We ran DFT (r2SCAN) on a neutral V_Ga center in GaAl₇ (space group Cmmm, orthorhombic) (32-atom cell) and found that its N(E) within ~0.4 eV of E_F is 0.377 states/eV per atom.
We ran DFT (r2SCAN) on CdZnTe₂ (space group P-4m2, tetragonal) and found that its conduction-band effective mass is 0.11 mₑ.
When HfTaTe4 (space group P2/m) is calculated with rev-vdW-DF2, the N(E) within ~0.2 eV of E_F is 0.503 states/eV per atom.
We ran DFT (PBEsol) on the (100) surface of V3B4 (space group Immm) (5.9 Å film) and found that its surface formation energy is 4.18 J m⁻².
We ran rev-vdW-DF2 on a neutral V_Si center (site 3 of 7) in GeSi₇C₄ (space group P3m1, trigonal) (36-atom cell) and found that its average outward movement of the atoms coordinating the defect site is 0.001 Å and its max. displacement of host atoms is 2.905 Å.
When Si₃Ge₅ (space group P-43m, cubic) is calculated with DFT (PBE), the volumetric mass density is 4.155 g/cm^3, the mean nearest-neighbor separation is 2.434 Å, the unit-cell parameter a is 5.634 Å, the mean interatomic distance between germanium and its 4 nearest neighbouring atoms is 2.446 Å and the mean interatomic distance between silicon and its 4 nearest neighbouring atoms is 2.429 Å.
We ran PW91 on a (001) slab of PtSn₄ (space group Ccce, orthorhombic) (9.6 Å film) (remark: doubtful: it includes the strain energy of another functional's geometry) and found that its surface formation energy is 0.58 J m⁻².
When a Sb_Se center (site 3 of 3) in Nb₂Mo₂S₅Se₃ (space group P3m1, trigonal) (11.1% Sb) is calculated with rev-vdW-DF2, the N(E) within ~0.4 eV of E_F is 0.421 states/eV per atom.
When a neutral Al vacancy in AlGaO3 (space group R3c) (40-atom cell, from the pure elements) is calculated with PBE+D3(BJ) (remark: doubtful: it includes the strain energy of another functional's geometry), the energy of formation is 12.11 eV.
When a (10-10) slab of MgCd₂Se₃ (space group P6₃mc, hexagonal) (3.8 Å film) is calculated with DFT (PBE), the valence band maximum below the vacuum level is 5.73 eV.
We ran DFT (r2SCAN) on B1 strontium sulphide and found that its volume per atom is 27.6 Å³ per atom. In the lab, it shows a volume of 27.27 Å³/atom (diffraction).
We ran PBE+D3(BJ) on HfZrSe₂Te₂ (space group P2/m, monoclinic) and found that its N(E) within ~0.2 eV of E_F is 0.220 states/eV per atom.